DFT results

compound	symmetry	case	functional	magnetic moment [μB/atom]	experiment
inverse Heusler Mn2CoGe	F-43m, #216	+3.6% strain along [110], no Poisson relaxation	r²SCAN	1.93	unstrained Mn2CoGe (F-43m): saturation moment per atom 0.7475 μB (polycrystal, 5 K, SQUID)
V4SeS3Te4	Cm, #8	-	r2SCAN+D3(BJ)	0.42	-
Fe6Al2PN	C2/m	-	r²SCAN	1.39	-
α-MnMoO4-type CrVO4	-	at p = 1.5 GPa	PBEsol	0.50	-